Simulation summary

When trigonal GeSiCSn (P3m1, No. 156) is calculated with rev-vdW-DF2, the volume is 18.5 Å³/atom.

We ran PET-OMAD-S (machine-learned potential) on cubic GeSb (Fm-3m, No. 225) (+3% isotropic strain within the (001) plane) and found that its volume is 24.6 Å³/atom.

When Y3TaO7 (Cmcm) (+1% biaxial strain in the (001) plane) is calculated with DFT (PBE), the calculated band gap is 3.51 eV.

We ran vdW-DF-C09 on α-MgH2 (P42/mnm) and found that its mean electron mass is 0.47 m_e.

When orthorhombic InGa (Aem2, No. 39) (uniaxially strained by +2.4% along [001]) is calculated with DFT (PBE), the density of states within about 0.2 eV of the Fermi level is 0.251 states/eV per atom, the energy relative to the unstrained cell is 1.712 meV/atom and the uniaxial stress, positive in tension is 1.010 GPa.

We ran HSE06@PBE on TaNbO5 (Pmc21) (+2.4% biaxial strain in the (010) plane) and found that its calculated band gap is 4.51 eV.

When rock-salt YSb (Fm-3m) is calculated with PBE+SOC, the density of states within about 0.2 eV of the Fermi level is 0.147 states/eV per atom.

We ran DFT (PBE) on hexagonal Ti7Nb2 (P-6m2, No. 187) and found that its density of states within about 0.2 eV of the Fermi level is 1.303 states/eV per atom.

We ran DFT (PBEsol) on rock salt TiN and found that its bulk modulus is 301 GPa. When it is measured, the bulk modulus is 318 GPa (rock-salt).

When rhombohedral Ti2CN (R-3m, No. 166) (uniaxially strained by -0.8% along [0001]) is calculated with DFT (PBEsol), the mean transverse strain is 0.190 %.

When trigonal Zn3SeTe2 (P3m1, No. 156) (-1% isotropic strain within the (0001) plane) is calculated with DFT (r2SCAN), the hole mass (harmonic mean over directions) is 0.301 m_e, the energy relative to the unstrained cell is 1.882 meV/atom and the mean in-plane stress, positive in tension is -1.129 GPa.

When rhombohedral Ga5AlN6 (R3, No. 146) is calculated with DFT (PBEsol), the volume is 11.2 Å³/atom.

We ran DFT (PBEsol) on In3AlAs4 (Cm) and found that its lowest optical phonon at the zone centre (negative if imaginary) is 39.50 cm⁻¹.

When orthorhombic Ga5P2As3 (Imm2, No. 44) is calculated with DFT (r2SCAN), the lattice constant a is 3.945 Å, the lattice constant b is 19.73 Å, the lattice constant c is 5.574 Å, the density is 4.863 g/cm³ and the mean distance to the nearest neighbour is 2.394 Å.

When orthorhombic ScAlN2 (Pna21, No. 33) is calculated with DFT (r2SCAN), the hole mass (harmonic mean over directions) is 1.741 m_e.

We ran PET-MAD-S 1.6 (machine-learned potential) on orthorhombic Ru3Ir (Pmm2, No. 25) (+0.75% isotropic strain within the (010) plane) and found that its energy relative to the unstrained cell is 2.594 meV/atom and its mean in-plane stress, positive in tension is 3.969 GPa.

We ran PBE+D3(BJ) on trigonal Hf2ZrS3Se3 (P3m1, No. 156) and found that its volume is 22.9 Å³/atom.

When ZnF2 (Fm-3m) is calculated with revPBE, the calculated band gap is 3.29 eV. Experimentally, ZnF2 (P42/mnm) has a band gap of 7.0 eV.

When tetragonal Sr3NbTi2O9 (P4/mmm, No. 123) (-1.5% isotropic strain within the (001) plane) is calculated with DFT (PBE), the strain normal to the (001) plane is 0.930 %.

When hexagonal HfZrNi6 (P-6m2, No. 187) is calculated with DFT (PBE), the density of states within about 0.2 eV of the Fermi level is 0.264 states/eV per atom.

When monoclinic In2GaYN4 (Pm, No. 6) is calculated with DFT (LDA), the mean electron mass is 0.12 m_e.

When hexagonal TiMo2N3 (P-6m2, No. 187) is calculated with DFT (PBE), the energy of formation is -0.75 eV/atom.

We ran DFT (PBE) on rhombohedral Y3AlN4 (R-3m, No. 166) (fixed Y3ScN4 cell) (remark: without LO-TO splitting) and found that its top optical phonon is 569 cm-1.

When hexagonal WC (P-6m2, No. 187) is calculated with DFT (PBEsol), the density of states within about 0.2 eV of the Fermi level is 0.145 states/eV per atom, the shear modulus (Hill average) is 296.4 GPa, the Young's modulus (Hill average) is 717.7 GPa, the elastic constant C11 is 741.0 GPa, the elastic constant C12 is 246.8 GPa and the elastic constant C13 is 192.1 GPa. As measured, it has a shear modulus of 280 GPa, a Young's modulus of 706 GPa (hexagonal), a C11 of 720 GPa (single crystal, ultrasonic pulse-echo), a C12 of 254 GPa (single crystal, ultrasonic pulse-echo) and a C13 of 267 GPa (single crystal).